Simulation summary

Formula; Space group; Case; Functional; Result; lab value
monoclinic Ge1 O4 Ti1; P21/c; -; MACE-MPA-0 (machine-learned potential); mean atomic volume 10 Å³/atom; -
CuPt-ordered Ga2PAs; -; -; mBJ; calculated Eg 1.7 eV; Ga2PAs (alloy, F-43m): band gap = 2.0 eV (300 K)
monoclinic Ge4 S1 Se3; P21; -; rev-vdW-DF2; "shortest center-to-vertex distance in the Ge coordination polyhedron 2.459 angstrom; maximum distance from Ge to its first-shell neighbors 2.619 angstrom"; -
rhombohedral C3 Hf1 N6 Sr1; R3; +2.25% [0001]/[1-100] shear strain; PBEsol; "⟨dNN⟩ 1.434 angstrom; shortest center-to-vertex distance in the N coordination polyhedron 1.225 angstrom; maximum distance from N to its first-shell neighbors 1.233 angstrom"; -